DFT results

We ran RPBE on Ti₃V₂CN₄ (space group No. 160) (at 6 GPa) and found that its electronic density of states near the Fermi level (within about 0.2 eV) is 0.480 states/eV per atom. We ran DFT (PBE) on WMoO6 (space group Amm2) and found that its mean atomic volume is 14.5 Å³ per atom. When Sb₂PCl (space group No. 156) (at 6 GPa) is calculated with DFT (PBEsol), the mean atomic volume is 22.2 Å³ per atom. When ScInO3 (space group I4/mcm) is calculated with MACE-MPA-0+D3(BJ) (machine-learned potential), the lowest optical-branch frequency at the BZ center (negative for an imaginary mode) is -328.6 cm-1. We ran HSE06 hybrid DFT on SiS2-type beryllium diiodide and found that its computed bandgap is 4.77 eV. When FeCoO₂ (space group No. 123) is calculated with DFT (PBEsol) (remark: not the ground state), the electronic density of states near the Fermi level (within about 0.2 eV) is 0.915 states/eV per atom, the average vF is 1.427 10⁵ m/s, the spin polarization near the Fermi level is -74.38 % and the max. atomic spin moment ms is 3.697 μ_B. We ran DFT-LDA on SbGaSe2Te (space group Cm) and found that its electronic density of states near the Fermi level (within about 0.2 eV) is 0.192 states/eV per atom. When NbMoSe₂Te₂ (space group No. 10) is calculated with DFT (PBE), the average nearest-neighbor distance at the 6-coordinate Mo site is 2.637 angstrom. When In₂Ga₃AlSb₆ (space group No. 156) is calculated with SevenNet-0 (machine-learned potential), the stiffness matrix element C44 is 13.17 GPa, the VRH Poisson's ratio is 0.346, the empirically estimated Vickers hardness is 2.049 GPa, the polycrystalline longitudinal elastic wave velocity vl is 3.349 km s⁻¹, the S-wave velocity of the polycrystalline material is 1.624 km s⁻¹ and the Debye temperature from elastic constants is 170.8 K. When spinel zinc indate (+2% [111] uniaxial strain, lateral dimensions fixed) is calculated with DFT-LDA, the electron band mass is 0.15 m_0. We ran PBE+D2 on GeSnS₃Se (space group No. 156) and found that its computed bandgap is 0.00 eV. When BaPbSn2O6 (space group P4/mmm) is calculated with HSE06@PBE, the computed bandgap is 2.88 eV. When TaN (space group I41md) is calculated with DFT (PBEsol), the arithmetic mean of the Voigt and Reuss shear moduli is 270.2 GPa, the isotropic Young's modulus in the Voigt–Reuss–Hill (VRH) scheme is 649.5 GPa, the stiffness matrix element C11 is 778.5 GPa, the stiffness matrix element C12 is 174.3 GPa and the stiffness matrix element C13 is 164.7 GPa. Experimentally, TaN (hexagonal) has a Young's modulus of 590 GPa. When MgPbO₂ (space group No. 99) is calculated with vdW-DF-cx (remark: doubtful: it relaxed to a cell whose proportions differ from the given one's by over 8%), the E_f is -1.82 eV atom⁻¹. When VMoSe5 (space group I4mm) is calculated with PET-OMAD-S (machine-learned potential) (remark: without LO-TO splitting), the highest optical phonon frequency at Γ is 342 cm-1. We ran MACE-MPA-0 (machine-learned potential) on GeSiO₄ (space group No. 150) (P321 atomic arrangement with 62% mixed pairs) and found that its mean atomic volume is 17.3 Å³ per atom. We ran DFT (PBE) on a two-dimensional (2D) nanosheet of cadmium diiodide and found that its EA is 3.94 eV. We ran mBJ on NiSnI₆ (space group No. 146) and found that its net magnetization is 0.25 μB per atom. We ran DFT (PBE) on TiPt₂NiSi₄ (space group No. 6) and found that its unit-cell parameter a is 5.527 angstrom, its b is 3.506 angstrom, its c-axis length is 6.137 angstrom, its density ρ is 8.505 g/cm^3, its mean nearest-neighbour distance is 2.421 angstrom and its lattice parameter β (conventional cell) is 90.20 degrees. We ran SevenNet-l3i5 (machine-learned potential) on fluorite-type cobalt disilicide ((001) plane strained biaxially by -2%) (remark: without LO-TO splitting) and found that its highest optical phonon frequency at Γ is 321 cm-1. We ran DFT (PBE) on PrTl₃ (space group No. 221) (remark: not the ground state) and found that its E_f is -0.34 eV atom⁻¹. As measured, it has a formation enthalpy of -43.77 kcal/mol (AuCu3 type, 298 K, DTA). We ran DFT (PBEsol) on HfZr (space group No. 187) ((0001) plane strained biaxially by -3%) (remark: without LO-TO splitting) and found that its highest optical phonon frequency at Γ is 145 cm-1. When A15 Ti₃Ir is calculated with DFT (PBE), the mean atomic volume is 15.7 Å³ per atom. As measured, Ti3Ir (Pm-3n) has a volume of 15.71 Å³/atom (diffraction). When Ba₂VRuO₆ (space group No. 123) (+2.4% shear, axes [100] and [001]) is calculated with DFT-LDA, the electronic density of states near the Fermi level (within about 0.2 eV) is 0.472 states/eV per atom and the max. atomic spin moment ms is 0.674 μ_B.